| Compound | Space group | System | Theory | Remark | Result | observed |
|---|---|---|---|---|---|---|
| NaLaTi2O6 | Amm2 | - | MACE-MPA-0 (machine-learned potential) | without LO-TO splitting | top optical phonon 782 cm-1 | - |
| B2 AlRh | - | on the lattice of FeRh | DFT (PBE) | - | bulk modulus 190 GPa | - |
| SnZn3Hf4O12 | Im-3 | +2.4% uniaxial strain along [110] | HSE06@PBE | doubtful: the step to a band edge, which was taken from another method's bands, may not hold here | calculated band gap 4.7 eV | - |
| RbK3VO4 | P-1 | - | PBE+U | - | net moment 0.1 μB/atom | - |
| β-WB | Cmcm | +0.75% uniaxial strain along [001] | r2SCAN meta-GGA | - | volume 10 Å³/atom | unstrained WB (I41/amd): volume = 10.27 Å³/atom (diffraction) |
| ordered Al0.75In0.25As | P-43m | on the lattice of InGa3As4 | DFT-LDA | without LO-TO splitting | top optical phonon 369 cm-1 | - |
| δ-TaN | - | - | DFT (PBE) | - | mean Fermi velocity 9.836 10⁵ m/s | - |
| PbF2 | Fm-3m | - | r2SCAN meta-GGA | - | volume 17 Å³/atom | volume = 17.46 Å³/atom (diffraction) |